Simulation summary

We ran r2SCAN+U on VOCl2 [Ama2] and found that its density is 2.88 g/cm^3 and its E_hull (compound itself excluded from the hull) is 23 meV atom⁻¹. Measurements on VOCl2 (Immm) find a density of 2.88 g/cm³ (293 K, pycnometry). When AuRb3C4 [R-3m] is calculated with an optimally tuned hybrid (PBE-based, with a spin-orbit correction), the calculated optimally tuned hybrid-functional separation between the lowest direct gap and the fundamental gap is 0.05 eV. We ran r2SCAN on NiAs-type CrSe and found that its maximum on-site magnetic moment is 3.71 μ_B, its net magnetization is 1.21 T, its modulus of the electron spin polarization P(E_F) is 100 % and its FM stabilisation energy against the most favourable competing order is 27 meV per magnetic atom. In the lab, it shows an ordered moment of 2.9 μB (powder, for Cr, in the basal plane, neutron diffraction). When LiNi7 [Fm-3m] is calculated with r2SCAN, the net magnetization is 0.6 Bohr magnetons per atom. When Ba2YInSe2S3 [Cmc21] is calculated with PBE, the E_f is -1.7 eV/atom. When AgRb3C4 [R-3m] is calculated with r2SCAN, the density is 3.06 g/cm^3, the E_hull (compound itself excluded from the hull) is 296 meV atom⁻¹ and the cohesive energy (E_coh) is 4.18 eV/atom. We ran r2SCAN+U on MnNa4OF4 [R3m] and found that its density is 3.18 g/cm^3 and its E_hull (compound itself excluded from the hull) is 26 meV atom⁻¹. When CuB9N9I [P3] is calculated with r2SCAN+rVV10, the mean atomic volume is 11 Å³ per atom. When CaMg4O5 [C2/m] is calculated with r2SCAN, the G is 110.2 GPa and the modulus of elasticity in tension is 265 GPa. When CrRbCs2O4 [P21] (species: O2, start: crystal) is calculated with r2SCAN (remark: the crystal is unstable), the ΔE for O2 release is 7.25 eV per molecule. When β-K2CO3 is calculated with r2SCAN, the E_f is -1.9 eV/atom. Experimentally, K2CO3 (P21/c) has a formation enthalpy of -1.9882 eV/atom (298 K). We ran r2SCAN+D4 on I2O5 [P21] and found that its mean atomic volume is 16 Å³ per atom.